Computed values

At the r2SCAN level, Cs4SnS4 in P-43m, No. 215 (under uniaxial strain of +1.5% in the [110] direction) shows a computed smallest direct gap of 2.616 eV.
According to r2SCAN, ScTaO4 in I41md, No. 109 has a computed smallest direct gap of 3.893 eV.
According to HSE06@PBE, kieserite-type MgH2SeO5 (+3% axial strain along [010] at fixed cross-section) has a computed smallest direct gap of 5.342 eV.
According to B3LYP, ReO3-type WO3 has a computed smallest direct gap of 3.082 eV. As measured, WO3 (P21/c) has a smallest direct gap of 3.5 eV (direct optical gap, photoelectrochemical).
According to HSE06@PBE, WMoS4 in Pmma has a computed smallest direct gap of 1.996 eV. In the lab, Mo0.5W0.5S2 (alloy, P63/mmc) shows a smallest direct gap of 1.86 eV (300 K, A exciton transition energy, exciton binding not added).
According to PBE, HfSi3O8 in C2/m, No. 12 (under +1.5% shear between [010] and [100]) has a computed smallest direct gap of 3.511 eV.
According to HSE06@PBE, a freestanding sheet of WTe2 has a computed smallest direct gap of 1.529 eV.
At the SCAN level, La2S2Te in I4/mmm, No. 139 (2 GPa) shows a computed smallest direct gap of 1.537 eV.
At the HSE06 level, BaSrTi2O6 in Fm-3m shows a computed smallest direct gap of 3.315 eV. Experimentally, BaSrTi2O6 (alloy, Pm-3m) has a smallest direct gap of 3.96 eV (film, optical transmittance).
According to HSE06, a sheet of Zr2SnPtSe8 has a computed smallest direct gap of 0.947 eV.
At the HSEsol level, Sc3InAl2N6 in P3m1, No. 156 (8 GPa) shows a computed smallest direct gap of 2.430 eV.
At the HSE06@PBE level, 6H-SiC (biaxially strained by +2% in the (0001) plane) shows a computed smallest direct gap of 4.165 eV. In experiments on unstrained SiC (cubic, F-43m), the smallest direct gap is 6.0 eV (300 K).